Calculated properties

Formula & Symmetry & System & measured & Method & Result \\
\hline
Cs$_2$LaYO$_4$ & P2/m, No. 10 & - & - & SCAN+rVV10 & computed smallest direct gap 2.656 eV \\
monoclinic CBr4 & C2/c & at 4 GPa & - & rVV10 & computed smallest direct gap 2.167 eV \\
C$_{10}$H$_6$Se$_2$ & P-1, No. 2 & - & - & M05-2X & computed smallest direct gap 5.544 eV \\
Ca1 F6 Si1 & R-3, No. 148 & [0001] axis strained uniaxially by +1% & - & PBE0 & computed smallest direct gap 10.53 eV; median energy of the optical transitions 20.22 eV \\
LuGaH4F2 & I4/mmm & - & - & HSE12s & computed smallest direct gap 4.533 eV \\
gamma-TaNO & - & (100)-plane biaxial strain: +1.6% & unstrained TaNO (C2/m): smallest direct gap = 2.59 eV (powder, optical) & DFT-HSE06 & computed smallest direct gap 3.504 eV; energy relative to the unstrained cell 7.877 meV/atom; mean in-plane stress, positive in tension 6.056 GPa \\
Ne (neon) & Fm-3m, No. 225 & - & Ne (Fm-3m): band gap = 21.58 eV (at an unstated temperature, by optical transmission, on a film) & PBE0-1/3 & computed smallest direct gap 16.69 eV \\
Zn$_7$HgSe$_7$Te & P3m1, No. 156 & -2% axial strain in the [0001] direction & - & PBE0 & computed smallest direct gap 1.930 eV \\
C$_{14}$H$_8$Se$_2$ & P2$_1$/c, No. 14 & +2% biaxial (100) strain at constant perpendicular cell length & - & B3PW91 & computed smallest direct gap 3.619 eV \\
BeCdZnSe3 & Imm2 & - & - & DFT-HSE06 & computed smallest direct gap 2.426 eV \\
ordered Mg$_{0.125}$Hg$_{0.875}$O & Cm, No. 8 & - & - & PBE0@PBE & computed smallest direct gap 1.611 eV \\
Sc$_3$GaO$_6$ & R3, No. 146 & - & - & evGW0@r2SCAN & computed smallest direct gap 7.230 eV; median energy of the optical transitions 10.96 eV \\
C18H10Cl2O2S2 & P-1 & at 2 GPa & C18H10Cl2O2S2 (P-1) at ambient pressure: optical gap = 2.08 eV (295 K, optical spectroscopy) & DD-RSH-CAM & computed smallest direct gap 2.800 eV \\
ScAgV$_2$O$_7$ & C2, No. 5 & -1.6% axial strain in the [100] direction & - & DFT-r2SCAN & computed smallest direct gap 2.161 eV \\
RbTaO$_3$ (rubidium tantalate) & Pm-3m, No. 221 & lattice parameters set to KTaO$_3$ values & - & DFT (LDA) & computed smallest direct gap 2.509 eV \\
Rb$_4$KNaSb$_2$ & P-6m2, No. 187 & - & - & DFT-HSE06 & computed smallest direct gap 0.763 eV \\
SrGaAlS$_4$ & P4/nbm, No. 125 & - & - & SCAN0 & computed smallest direct gap 5.100 eV \\
HfTi3O8 & Cm & -2% biaxial strain in the (100) plane & - & mBJ & computed smallest direct gap 3.717 eV \\
Sr2Ca2MgCdP4 & Cm & +1% uniaxial strain along [100] & - & evGW0@PBEsol & computed smallest direct gap 2.068 eV \\
Hf6N6TeS2 & P-31m & - & - & DFT-PBEsol & computed smallest direct gap 0.481 eV \\
LaFCl$_2$ & R3m, No. 160 & - & - & B3LYP & computed smallest direct gap 6.481 eV \\
PbCd$_4$S$_5$ & Imm2, No. 44 & - & - & DSH & computed smallest direct gap 2.954 eV \\
orthorhombic BaSi2 & Pnma & +3.6% biaxial strain in the (100) plane & BaSi2 (Pnma): smallest direct gap = 1.39 eV (film, 500 nm, 295 K, direct absorption edge from photocurrent spectrum) & GW (G₀W₀@r2SCAN) & computed smallest direct gap 1.517 eV \\
Pb$_4$CdS$_4$Te & I4/m, No. 87 & - & - & mBEEF & computed smallest direct gap 1.372 eV \\
Ba2AlNbO6 & Fm-3m & +1% biaxial strain in the (111) plane & - & DFT-HSE06 & computed smallest direct gap 4.525 eV; energy relative to the unstrained cell 2.774 meV/atom; mean in-plane stress, positive in tension 3.912 GPa \\
Ca$_2$LaAuSe$_4$ & Cmmm, No. 65 & - & - & DFT-HSE06 & computed smallest direct gap 2.328 eV \\
Lu$_2$GeTe & I-42d, No. 122 & lattice parameters set to In$_2$GeTe values & - & r2SCANh & computed smallest direct gap 0.944 eV \\
AuRhGeS$_4$ & Imma, No. 74 & -2.25% biaxial (100) strain at constant perpendicular cell length & - & DFT-HSE06 & computed smallest direct gap 1.590 eV; mean in-plane stress, positive in tension -6.323 GPa \\
AgCuHgGeS4 & I-4 & -3% uniaxial strain along [100], other dimensions held & - & DFT-HSE06 & computed smallest direct gap 1.221 eV; energy relative to the unstrained cell 5.747 meV/atom; uniaxial stress, positive in tension -2.720 GPa \\
delafossite CuInO2 & R-3m & - & - & GW (G₀W₀@PBE) & computed smallest direct gap 1.887 eV \\
BeCdHgTe$_3$ & Cm, No. 8 & - & - & DFT-HSE06 & computed smallest direct gap 1.523 eV; shear modulus (Hill average) 20.72 GPa; Young's modulus (Hill average) 53.94 GPa; Poisson's ratio (Hill average) 0.302; longitudinal speed of sound in a polycrystal 3.372 km/s; transverse speed of sound in a polycrystal 1.796 km/s \\
C$_4$H$_{12}$Br$_6$O$_4$Ta$_2$ & P-1, No. 2 & - & - & DD-RSH-CAM & computed smallest direct gap 5.086 eV \\